LiCaGe2 (Pnma), axes b < a < c; r2SCAN meta-GGA; lattice parameter along the a axis 8.033 Å; b 3.907 Å; cell length c 10.705 Å; vs expt.: a = 8.07, b = 3.93, c = 10.77 Å (diffraction, on the paper's own axes)